First-principles data

Crystal; Space group; Functional; Remark; Result; lab value
Fe4Ni; Fmmm, #69; r2SCAN; -; "maximum local magnetic moment 2.84 μB; magnetisation μ_0M 2.31 T; modulus of the electron spin polarization P(E_F) 66 %; E(lowest non-FM order) − E(FM) 36 meV per magnetic atom"; Fe0.8Ni0.2 (alloy): saturation moment per atom 2.22 μB
Cu2CoGeSe4; I-42m, #121; r2SCAN; -; "maximum local magnetic moment 2.27 μB; magnetisation μ_0M 0.00 T; E(lowest non-FM order) − E(FM) -37 meV per magnetic atom"; -
Fe3Zn4; I4/mmm, #139; r2SCAN; -; "maximum local magnetic moment 2.84 μB; magnetisation μ_0M 1.03 T; modulus of the electron spin polarization P(E_F) 50 %; E(lowest non-FM order) − E(FM) 11 meV per magnetic atom"; -
YFe2Ga; Pmma; r2SCAN; -; "maximum local magnetic moment 2.52 μB; magnetisation μ_0M 0.73 T; modulus of the electron spin polarization P(E_F) 13 %; E(lowest non-FM order) − E(FM) 4 meV per magnetic atom"; -
ZrVCl6; P-31m, #162; r2SCAN+D4; -; "maximum local magnetic moment 2.31 μB; magnetisation μ_0M 0.00 T; E(lowest non-FM order) − E(FM) -35 meV per magnetic atom"; -
Fe6CoAl; P4/mmm; r2SCAN; -; "maximum local magnetic moment 2.80 μB; magnetisation μ_0M 2.16 T; modulus of the electron spin polarization P(E_F) 23 %; E(lowest non-FM order) − E(FM) 165 meV per magnetic atom"; -
Cs2RuO4; Pnma; r2SCAN; -; "maximum local magnetic moment 0.79 μB; magnetisation μ_0M 0.00 T; E(lowest non-FM order) − E(FM) -2 meV per magnetic atom"; -
inverse Heusler Fe2CoAl; -; r2SCAN; -; "maximum local magnetic moment 2.77 μB; magnetisation μ_0M 1.54 T; modulus of the electron spin polarization P(E_F) 56 %; E(lowest non-FM order) − E(FM) 102 meV per magnetic atom"; -
ZrFe3; P63/mmc; r2SCAN; -; "maximum local magnetic moment 2.68 μB; magnetisation μ_0M 1.23 T; modulus of the electron spin polarization P(E_F) 3 %; E(lowest non-FM order) − E(FM) 195 meV per magnetic atom"; -
SrLaZnRuO6; Pc, #7; r2SCAN+rVV10; -; "maximum local magnetic moment 1.55 μB; magnetisation μ_0M 0.00 T; E(lowest non-FM order) − E(FM) -18 meV per magnetic atom"; -
pyroxene CaNiGe2O6; -; r2SCAN+U; -; "maximum local magnetic moment 1.72 μB; magnetisation μ_0M 0.00 T; E(lowest non-FM order) − E(FM) -3 meV per magnetic atom"; ordered moment 2.09 μB (for Ni, 1.4 K, neutron powder diffraction)
Cr2IrB2; Pnnm, #58; r2SCAN; -; "maximum local magnetic moment 1.88 μB; magnetisation μ_0M 0.07 T; modulus of the electron spin polarization P(E_F) 10 %"; -
MnPtAl; P63/mmc, #194; r2SCAN; -; "maximum local magnetic moment 3.96 μB; magnetisation μ_0M 1.05 T; modulus of the electron spin polarization P(E_F) 1 %; E(lowest non-FM order) − E(FM) 5 meV per magnetic atom"; -
Hg-1212; P4/mmm, #123; r2SCAN; -; "maximum local magnetic moment 0.47 μB; magnetisation μ_0M 0.00 T; E(lowest non-FM order) − E(FM) -43 meV per magnetic atom"; -
Ba2Ru2O7; Ima2, #46; r2SCAN; -; "maximum local magnetic moment 1.40 μB; magnetisation μ_0M 0.00 T; E(lowest non-FM order) − E(FM) -96 meV per magnetic atom"; -
CaPrNi2O6; P21/m; r2SCAN; 4f moments left out; "maximum local magnetic moment 0.63 μB; magnetisation μ_0M 0.11 T; modulus of the electron spin polarization P(E_F) 100 %; E(lowest non-FM order) − E(FM) 24 meV per magnetic atom"; -